Compound	Symmetry	System	Method	Atomic volume [Å^3/atom]	experiment
Co3Ag3Ga2 intermetallic	Pmmm	-	DFT-PBE	15	-
WZ GaAs	-	(0001) plane strained biaxially by +1.2%	DFT-PBE	24	unstrained GaAs (F-43m): volume = 22.59 Å³/atom (diffraction)
HgLiB2C2	P-3m1	-	DFT-PBE	11	-
yttrium antimonide YSb2	P6/mmm	-	revTPSS	26	-
AuIn2Sn2 intermetallic	C2/c	-	DFT-PBE	26	-
magnesium zinc oxide MgZn6O7	R3m	(0001) plane strained biaxially by +1%	DFT-PBEsol	12	-
SnKClI2	P4/mmm	under 4 GPa	LAK	37	-
Ga2Al2PAs3	Cm	-	DFT (r2SCAN)	22	-
GeSi3C3Sn	Pm	(010) plane strained biaxially by -2.4%	PET-OMat-S (machine-learned potential)	14	-
calcium iron manganese oxide CaFe3Mn4O12	R-3	-	PBE+U	11	-
ordered SnSe0.25Te0.75	P4/mmm	(001) plane strained biaxially by -3%	DFT (r2SCAN)	29	-
cesium potassium ruthenium fluoride CsKRuF6	F-43m	-	DFT (LDA)	16	-